thorium sesquisulfide (Th2S3) (Pnma, No. 62) by HSE06+D3 -> unit-cell parameter a 10.719 angstrom, cell parameter along the b axis 3.877 angstrom, length of lattice vector c 10.670 angstrom [experimental value: a = 10.99, b = 3.96, c = 10.85 Å (diffraction, on the paper's own axes)]
intermetallic HoIr2 (Fd-3m, No. 227) by MACE-MPA-0 (a learned potential that was trained on PBE), at its own relaxed structure and not DFT's -> cell volume per atom 18.0 Å3/atom [experimental value: volume = 17.60 Å³/atom (diffraction)]